Calculated properties

| formula | symmetry | case | method | remark | result | experiment |
|---|---|---|---|---|---|---|
| Mg3ZnO4 | Pmmm | +1.12% shear strain between [001] and [100] | PBE | - | computed direct band gap 3.276 eV | - |
| InAlN<sub>2</sub> | P3m1, No. 156 | -1.5% [0001] uniaxial strain | PBEsol | - | computed energy gap 1.0 eV | Al0.5In0.5N (alloy, wurtzite, P63mc): optical gap = 2.56 eV (film, sputtered on sapphire, degenerate n-type 10^20-10^21 cm-3, Burstein-Moss shifted) |
| HgMnS2 | Cm | -1.6% biaxial strain in the (001) plane | PBE | - | longest S–neighbour distance in the first coordination sphere 2.572 angstrom; out-of-plane strain ε<sub>⊥</sub> for the (001) orientation 1.354 % | - |
| simple cubic antimony | - | pressurized to 1 GPa | LDA | doubtful | density of states within about 0.2 eV of the Fermi energy 0.494 states/eV per atom | - |
| Ga<sub>2</sub>AlAs<sub>2</sub>Bi | I-4m2, No. 119 | - | PBE+D3 | - | compression modulus 55 GPa | - |
| Ge<sub>2</sub>SSe | - | isolated sheet, uniaxially strained in-plane by +2%, normal to a shortest lattice vector | PBE | - | frequency of the lowest Γ-point optical mode (negative values denote imaginary frequencies) 72.37 cm⁻¹ | - |
| Al<sub>2</sub>B<sub>3</sub>N<sub>5</sub> | R3m, No. 160 | -1.5% [0001] uniaxial strain | PBEsol | - | V/N 8 Å³ per atom | - |
| rock-salt NaCl | Fm-3m | - | GW (G₀W₀@PBE) | - | computed direct band gap 8.136 eV | band gap = 8.5 eV |
| CsNiCl<sub>3</sub> (cesium nickel chloride) | P6<sub>3</sub>/mmc, No. 194 | -1.2% [0001] uniaxial strain | r2SCAN | - | magnetic moment per atom 0.4 Bohr magnetons per atom | - |
| ZrO<sub>2</sub> (zirconium dioxide) | P4<sub>2</sub>/nmc, No. 137 | - | TPSS | doubtful: it includes the strain energy of another functional's geometry | relative energy E<sub>rel</sub> (reference: P21/c structure) 26.34 meV per atom | - |
| CdMn3Se4 | P3m1 | +2.4% biaxial strain in the (0001) plane, other dimensions held | PBE | - | magnetic moment per atom 1.9 Bohr magnetons per atom | - |
| HfTaV<sub>4</sub>N<sub>6</sub> | P3m1, No. 156 | -1.6% biaxial strain parallel to (10-10) | LDA | - | density of states within about 0.4 eV of the Fermi energy 0.665 states/eV per atom; E(ε) − E(0) 8.236 meV per atom; avg. in-plane stress (+ = tension) -8.621 GPa | - |
| GeBi<sub>2</sub>Te<sub>4</sub> | - | isolated sheet, uniaxial strain ε<sub>xx</sub> = -1%, x ∥ shortest lattice vector | PBE | doubtful | electron affinity (EA) 4.3 eV | - |
| NiCu<sub>2</sub>Zn | P4/mmm, No. 123 | - | LDA | - | V/N 11 Å³ per atom | volume = 12.01 Å³/atom (diffraction) |
| Fe<sub>2</sub>O<sub>3</sub> (iron(III) oxide) | R-3c, No. 167 | -3% biaxial strain parallel to (0001) | PET-OMat-S (machine-learned potential) | - | V/N 10 Å³ per atom | unstrained Fe2O3 (R-3c): volume = 10.09 Å³/atom (diffraction) |
| GeSe | - | sheet, -3% biaxial strain in its plane | r2SCAN | - | electron affinity (EA) 3.2 eV | - |
| Ba<sub>3</sub>Mn<sub>10</sub>O<sub>17</sub> | R-3m, No. 166 | - | PBE+U | - | magnetic moment per atom 1.4 Bohr magnetons per atom | - |
| Ag<sub>2</sub>BiO<sub>3</sub> | Pc, No. 7 | sheared by +2.25% between the [100] and [010] axes | PBE+D3(BJ) | - | computed energy gap 0.8 eV | Ag2BiO3 (Pnn2): optical gap = 1.25 eV (roughly, at an unstated temperature, by spectroscopic ellipsometry, on a polycrystal) |
| Hg2SSe | P3m1 | - | PBE | without LO-TO splitting | top zone-centre optical mode 226 cm⁻¹ | - |
| Mg3Zn3W2N8 | Pm | +3% biaxial strain in the (001) plane | PBEsol | - | longest Mg–neighbour distance in the first coordination sphere 2.158 angstrom; out-of-plane strain ε<sub>⊥</sub> for the (001) orientation -2.574 % | - |
| Hf2NbTiO8 | P-42m | -1.6% uniaxial strain along [001] | PBE | - | magnetic moment per atom 0.1 Bohr magnetons per atom | - |
| GeSi<sub>5</sub>N<sub>8</sub> | R-3m, No. 166 | - | WC | doubtful: it includes the strain energy of another functional's geometry | ΔH<sub>f</sub> -0.9 eV per atom | - |
| Co2PdNi3 | P3m1 | - | EAM (force field) | - | frequency of the lowest Γ-point optical mode (negative values denote imaginary frequencies) 58.12 cm⁻¹ | - |
| CoBr2 | - | sheet | LDA | doubtful | E<sub>vac</sub> − E<sub>F</sub> 4.9 eV | - |
| FePtNi<sub>6</sub> | P4/mmm, No. 123 | - | BLYP | - | computed energy gap 0.0 eV | - |
| hexagonal BaVSe3 | P63/mmc | - | PBE | - | unit-cell parameter a 7.012 angstrom; lattice constant c 5.980 angstrom; density 5.546 g/cm^3; ⟨d<sub>NN</sub>⟩ 2.715 angstrom; shortest V nearest-neighbour distance 2.517 angstrom; longest V–neighbour distance in the first coordination sphere 2.517 angstrom | a = 6.999, c = 5.862 Å (diffraction) |
| Pt<sub>7</sub>PdGeSi<sub>7</sub> | Pm, No. 6 | -0.75% [001] uniaxial strain | PBEsol | - | density of states within about 0.4 eV of the Fermi energy 0.262 states/eV per atom; E(ε) − E(0) 0.459 meV per atom; uniaxial stress (tension positive) -1.318 GPa | - |
| InSn | P6<sub>3</sub>/mmc, No. 194 | - | PBE+D3(BJ) | - | V/N 29 Å³ per atom | - |
| Na<sub>6</sub>SiTe | Pmmm, No. 47 | - | PET-OMAD-S (machine-learned potential) | without LO-TO splitting | top zone-centre optical mode 244 cm⁻¹ | - |
| Sn3GeS8 | - | sheet | PBEsol+D3(BJ) | - | electron effective mass 0.38 m_0 | - |
| In3PSb2 | I-4m2 | +1.5% biaxial strain in the (001) plane | PET-MAD-S 1.6 (machine-learned potential) | - | V/N 32 Å³ per atom | - |
| PbGeCl<sub>4</sub> | R-3m, No. 166 | - | PET-OMat-S (machine-learned potential) | - | frequency of the lowest Γ-point optical mode (negative values denote imaginary frequencies) -110.2 cm⁻¹ | - |